Calculated properties

Task: estimate the PBEsol result for the (100) Ta5Nb surface in P2/m (5.7 Å film).
Answer: E_vac − EF 3.75 eV

Task: estimate the HSE06@PBE result for a nanosheet of WS2 in P63/mmc (3 layers).
Answer: ionisation energy 5.33 eV
In experiments on WS2 (R3m), the ionisation energy is 5.74 eV (film, 1 layer).

Task: estimate the PBE result for the (001) surface of ZnSnO3 in C2/m (17.6 Å film).
Answer: γ_surf 0.60 J m⁻²

Task: estimate the HSE06 result for ordered Sc0.5Al0.5N in R3m.
Answer: calculated bandgap 4.18 eV

Q: What does PBE give for the (001) Ta2WSi6 surface in C222 (6.5 Å film) (remark: doubtful: it includes the strain energy of another functional's geometry)?
A: The γ_surf is 2.28 J m⁻².

Task: estimate the r2SCAN result for In substituting for Nb in NbMoS4 in P-6m2 (1 in 4).
Answer: average DOS within approximately ±0.4 eV of the Fermi level 0.224 states/eV per atom

Task: estimate the SevenNet-0 (machine-learned potential) result for a neutral O vacancy defect in Sc2CO in R-3m (28-atom cell, from the pure elements).
Answer: formation energy 6.12 eV

Q: What does r2SCAN+rVV10 give for a nanosheet of BN in P-6m2 (5 layers)?
A: The E_vac − E_CBM is 1.09 eV.
In experiments on BN (cubic, F-43m), the electron affinity is -0.3 eV.